Simulation summary

Task: estimate the r2SCAN+SOC result for a neutral Au vacancy in LiAu2 (P-3m1) (under +1.2% of biaxial strain in the (0001) plane ({111} on the underlying cubic axes), 27-atom cell) (remark: doubtful).
Answer: density of states within about 0.4 eV of the Fermi level 0.227 states/eV per atom

Q: What does GGA-PBE give for the (10-10) surface plane of 1T-RhTe2 (16.9 Å thick film) (remark: doubtful)?
A: The density of states within about 0.2 eV of the Fermi level is 0.427 states/eV per atom.

Q: What does DFT-LDA give for the (11-20) surface plane of Mg3ZnO4 (No. 166) (6.0 Å thick film)?
A: The ionization energy is 5.07 eV.

Task: estimate the PBE+D4 result for Hg_Zn^{×} (site 2 of 2) in CdHg2Zn2Te5 (No. 8) (30 atoms per supercell, pure elements as reference) (remark: doubtful: it includes the strain energy of another functional's geometry).
Answer: formation energy 0.94 eV

Q: What does DFT-LDA give for the (110) surface of TiVGe4 (F222) (6.5 Å film)?
A: The work function is 4.42 eV.

Q: What does GGA-PBEsol give for Rb_Cs in hexagonal CsMgCl3 (1/6 substitution)?
A: The computed widest gap near the Fermi level is 4.808 eV and the computed gap between filled and empty levels is 4.808 eV.
In the lab, undoped CsMgCl3 (P63/mmc) shows a band gap of 8.5 eV.

Task: estimate the r²SCAN result for a neutral C vacancy (next to 3 Ta and 3 Zr) in ZrTa2C3 (P-3m1) (24-atom cell, from the pure elements) (remark: doubtful: it includes the strain energy of another functional's geometry).
Answer: formation energy 1.35 eV

Q: What does GGA-PBE give for V_Sb^{×} (next to 3 Al and 1 In) in InAlSb2 (No. 160) (28 atoms per supercell, pure elements as reference) (remark: doubtful: it includes the strain energy of another functional's geometry)?
A: The formation energy is 2.66 eV.

Task: estimate the GGA-PBE result for a free-standing 2D crystal of ZrSn2S6.
Answer: electron affinity 5.95 eV

Q: What does GGA-PBE give for carobbiite (KF)?
A: The computed band gap is 6.29 eV.
Experimentally, KF (Fm-3m) has a band gap of 11.0 eV (NaCl structure, approximate value).

Task: estimate the r2SCAN+rVV10 result for ScGaN2 (No. 123) (remark: doubtful: it includes the strain energy of another functional's geometry).
Answer: energy of mixing from ScN and GaN in the Fm-3m structure 100.2 meV/atom

Task: estimate the GGA-PBE result for the (11-20) surface plane of Rb6PAs (No. 187) (12.2 Å thick film).
Answer: electron affinity 1.08 eV

Task: estimate the GGA-PBE result for a (101) film of BaZn2As2 (about 8 Å thick (on the ordered crystal's own axes), with P for the outermost As).
Answer: computed smallest direct gap 0.811 eV

Task: estimate the WC result for the (010) surface plane of NaCuO2 (No. 12) (8.3 Å thick film).
Answer: ionization energy 4.02 eV

Task: estimate the HSEsol result for V_S^{×} (next to 1 Cd and 3 Zn) in CdZnS2 (No. 156) (cell size N_atoms = 36).
Answer: computed widest gap near the Fermi level 2.321 eV and computed gap between filled and empty levels 2.321 eV

Task: estimate the SevenNet-0 (machine-learned potential) result for the (001) surface plane of orthorhombic PdSi (6.1 Å thick film).
Answer: surface energy 1.04 J/m²

Q: What does DFT-LDA give for zinc blende BN?
A: The volume is 5.7 Å³ per atom.
In experiments on BN (F-43m), the volume is 5.91 Å³/atom (diffraction).

Task: estimate the MACE-MPA-0 (machine-learned potential) result for C_i^{×} in SnSi5C6 (No. 156) (36 atoms per supercell, pure elements as reference).
Answer: formation energy 3.21 eV

Task: estimate the MACE-MPA-0 (machine-learned potential) result for TiGeN2O (No. 9).
Answer: transverse speed of sound in a polycrystal 3.067 km/s and elastic Debye temperature 404.4 K

Task: estimate the DFT-LDA result for rock-salt BaS (Fm-3m).
Answer: volume 31.3 Å³ per atom
When BaS (Fm-3m) is measured, the volume is 32.58 Å³/atom (diffraction).

Q: What does GGA-PBEsol give for zinc-blende AlAs (F-43m)?
A: The volume is 22.9 Å³ per atom.
As measured, it has a volume of 22.67 Å³/atom (diffraction).

Task: estimate the GGA-PBEsol result for the (001) surface plane of CoCu3 (No. 63) (3.5 Å thick film).
Answer: density of states within about 0.2 eV of the Fermi level 1.106 states/eV per atom, spin polarisation near the Fermi level -67.75 % and largest spin moment on one atom 1.647 μB

Q: What does PBE+rVV10L give for Hf4Co7Ge6 (No. 229)?
A: The density of states within about 0.4 eV of the Fermi level is 0.457 states/eV per atom.

Q: What does GGA-PBEsol give for V_Al^{×} (site 2 of 3) in GaAl3O6 (No. 146) (cell size N_atoms = 40)?
A: The computed widest gap near the Fermi level is 4.523 eV and the computed gap between filled and empty levels is 0.000 eV.
Experiment gives GaAl3O6 (alloy, R-3c) a band gap of 7.88 eV (film, XPS energy-loss onset).

Task: estimate the GLLB-SC result for the (10-10) surface of wurtzite ZnS (P63mc) (6.6 Å film).
Answer: computed smallest direct gap 4.164 eV
Experimentally, bulk ZnS (2H, P63mc) has a band gap of 3.91 eV (2 K, gap at Gamma).

Task: estimate the PBE+D3 result for Hg_Ga in In3GaSe3S (No. 156) (1/4 substitution) (remark: doubtful: it includes the strain energy of another functional's geometry).
Answer: substitution energy 1.08 eV

Q: What does MACE-MPA-0 (machine-learned potential) give for Li2MnFeV2O8 (No. 12)?
A: The bulk modulus is 90 GPa.

Task: estimate the PBE0 result for the (11-20) surface plane of KYF4 (No. 166) (8.1 Å thick film).
Answer: electron affinity 0.58 eV

Q: What does vdW-DF-C09 give for a sheet of YOI (P4/nmm) (2 layers)?
A: The electron affinity is 2.89 eV.

Q: What does GGA-PBEsol give for the (010) surface of Mg2SnS3 (Immm) (5.5 Å film)?
A: The electron affinity is 2.87 eV.

Q: What does DFT-LDA give for the (010) surface plane of MgSiP2 (No. 33) (12.1 Å thick film)?
A: The electron affinity is 3.97 eV.

Q: What does GGA-PBE give for a neutral Ti-on-Ni antisite in TiCoNiSi6 (P3m1) (36-atom cell)?
A: The density of states within about 0.4 eV of the Fermi level is 0.381 states/eV per atom.